Calculated properties

Within GGA-PBEsol, Ba substituting for Rb in RbCl (space group Cmmm) (under -1.2% of biaxial strain in the (110) plane, 6.25% Ba) is found to have a lattice parameter along the a axis of 5.432 Å, a unit-cell edge length b of 5.583 Å, a cell length c of 3.841 Å, a mean distance between the dopant and its 8 nearest neighbours of 3.246 Å and a lattice volume change on a per-atom basis of 1.051 %.
Within GGA-PBE, K(Na) in antifluorite Na2Se (1 out of 32) is found to have a lattice parameter along the a axis of 6.876 Å, a mean distance between the dopant and its 4 nearest neighbours of 3.120 Å and a lattice volume change on a per-atom basis of 1.447 %.
In(Cd) in CdHg2ZnTe4 (space group I-4, tetragonal) (1 out of 4) was studied in GGA-PBEsol, where its lattice parameter along the a axis equals 6.422 Å, its cell length c equals 12.80 Å, its mean distance between the dopant and its 4 nearest neighbours equals 2.853 Å and its lattice volume change on a per-atom basis equals 1.143 %.
Within r2SCAN meta-GGA, Ga6Al2P7As (space group P3m1, trigonal) is found to have a lattice parameter along the a axis of 3.864 Å and a cell length c of 25.48 Å.
Within GGA-PBE, KNaGeAs2 (space group C2, monoclinic) is found to have a lattice parameter along the a axis of 9.502 Å, a unit-cell edge length b of 12.93 Å, a cell length c of 6.651 Å, a theoretical density of 3.229 g/cc, an average nearest-neighbour interatomic distance of 2.794 Å and a Ge–neighbour distance averaged over the 4 closest atoms of 2.488 Å.
Within r2SCAN meta-GGA, SrCu2O3 (space group Cmmm, orthorhombic) is found to have a lattice parameter along the a axis of 3.927 Å, a unit-cell edge length b of 11.48 Å, a cell length c of 3.512 Å, a theoretical density of 5.512 g/cc, an average nearest-neighbour interatomic distance of 2.013 Å and a smallest interatomic separation of 1.889 Å. Experiment gives SrCu2O3 (Cmmm) a = 3.931, b = 11.563, c = 3.493 Å (powder, diffraction, on the paper's own axes).
In3GaAl2As6 (space group P3m1, trigonal) was studied in GGA-PBEsol, where its lattice parameter along the a axis equals 4.143 Å and its cell length c equals 20.51 Å.
SrCuP (space group P63/mmc, hexagonal) was studied in GGA-PBEsol, where its lattice parameter along the a axis equals 4.068 Å and its cell length c equals 8.435 Å. Measurements on it find a = 4.146, c = 8.376 Å (X-ray diffraction).
In2Al3P4As (space group R3m, rhombohedral) was studied in r2SCAN meta-GGA, where its lattice parameter along the a axis equals 4.019 Å and its cell length c equals 49.23 Å.
Within GGA-PBE, O(N) in ScN (space group R-3m, rhombohedral) (25% O doping, +2% biaxial strain in the (111) plane) is found to have a lattice parameter along the a axis of 3.259 Å, a cell length c of 7.689 Å, a mean distance between the dopant and its 6 nearest neighbours of 2.276 Å and a lattice volume change on a per-atom basis of -0.667 %.
Within r2SCAN meta-GGA, Te(As) (next to 2 Al and 2 In) in In2AlAs2Sb (space group Imm2, orthorhombic) (doped with 10% tellurium) is found to have a lattice parameter along the a axis of 4.353 Å, a unit-cell edge length b of 4.381 Å, a cell length c of 18.52 Å, a mean distance between the dopant and its 4 nearest neighbours of 2.857 Å and a lattice volume change on a per-atom basis of 2.655 %.
Ga3PAs2 (space group P3m1) (under +0.5% of biaxial strain in the (0001) plane ({111} on the underlying cubic axes)) was studied in GGA-PBE, where its lattice parameter along the a axis equals 4.025 Å and its cell length c equals 9.782 Å.
C(N) in AgSrN (space group P42/mmc, tetragonal) (1 out of 8) was studied in GGA-PBE, where its lattice parameter along the a axis equals 4.098 Å, its cell length c equals 7.268 Å, its mean distance between the dopant and its 2 nearest neighbours equals 2.010 Å and its lattice volume change on a per-atom basis equals 0.682 %.
Ti5CN4 (space group R-3m, rhombohedral) was studied in GGA-PBEsol, where its lattice parameter along the a axis equals 2.986 Å and its cell length c equals 36.62 Å.
Within r2SCAN+D3(BJ), P substituting for Se in trigonal Se (space group P3121) (1 in 27) is found to have a lattice parameter along the a axis of 4.253 Å, a cell length c of 5.012 Å, a mean distance between the dopant and its 2 nearest neighbours of 2.277 Å and a lattice volume change on a per-atom basis of -3.616 %.
Pb(Ta) (site 1 of 2) in Hf2Ta3NbC6 (space group P2/m, monoclinic) (1 out of 6) was studied in r2SCAN meta-GGA, where its lattice parameter along the a axis equals 5.577 Å, its unit-cell edge length b equals 3.233 Å, its cell length c equals 7.947 Å, its mean distance between the dopant and its 6 nearest neighbours equals 2.398 Å and its lattice volume change on a per-atom basis equals 3.489 %.
Ta(Mo) in MoAs2 (space group C2/m, monoclinic) (doped with 8.33% tantalum) was studied in GGA-PBEsol, where its lattice parameter along the a axis equals 9.072 Å, its unit-cell edge length b equals 3.290 Å, its cell length c equals 7.689 Å, its mean distance between the dopant and its 11 nearest neighbours equals 2.803 Å and its lattice volume change on a per-atom basis equals 0.605 %.
Within GGA-PBEsol, Cd substituting for Al in GaAlPSb (space group P3m1) (11.1% Cd) is found to have a lattice parameter along the a axis of 4.073 Å, a cell length c of 6.848 Å, a mean distance between the dopant and its 4 nearest neighbours of 2.649 Å and a lattice volume change on a per-atom basis of 0.347 %.
Within GGA-PBEsol, C(N) (next to 3 Hf and 3 Zr) in HfZr2N3 (space group P-3m1, trigonal) (1 out of 12) is found to have a lattice parameter along the a axis of 3.216 Å, a cell length c of 7.867 Å, a mean distance between the dopant and its 6 nearest neighbours of 2.264 Å and a lattice volume change on a per-atom basis of 0.665 %.
A 2D form of Zr4S4Te3Se was studied in GGA-PBEsol (remark: doubtful: the k-mesh, or the interpolation on it, may be too coarse), where its lattice parameter along the a axis equals 3.699 Å, its unit-cell edge length b equals 6.429 Å and its thickness t measured between outermost atomic centres equals 3.333 Å.
Within GGA-PBEsol, Pb(Al) (site 4 of 4) in Al4Ga3P5As2 (space group R3m, rhombohedral) (doped with 25% lead) is found to have a lattice parameter along the a axis of 3.937 Å, a cell length c of 69.79 Å, a mean distance between the dopant and its 4 nearest neighbours of 2.707 Å and a lattice volume change on a per-atom basis of 6.155 %.
As(Te) in TiSnS3Te (space group P3m1, trigonal) (1 out of 4) was studied in PBE+D3(BJ), where its lattice parameter along the a axis equals 3.577 Å, its cell length c equals 11.93 Å, its mean distance between the dopant and its 3 nearest neighbours equals 2.624 Å and its lattice volume change on a per-atom basis equals -1.435 %.
TaNbCo6 (space group P4/mmm, tetragonal) was studied in GGA-PBE, where its lattice parameter along the a axis equals 3.632 Å and its cell length c equals 7.258 Å.
Within GGA-PBEsol, Bi(Si) in GeSiO4 (space group Cmmm, orthorhombic) (1 out of 4) is found to have a lattice parameter along the a axis of 6.364 Å, a unit-cell edge length b of 6.260 Å, a cell length c of 2.890 Å, a mean distance between the dopant and its 6 nearest neighbours of 2.123 Å and a lattice volume change on a per-atom basis of 10.25 %.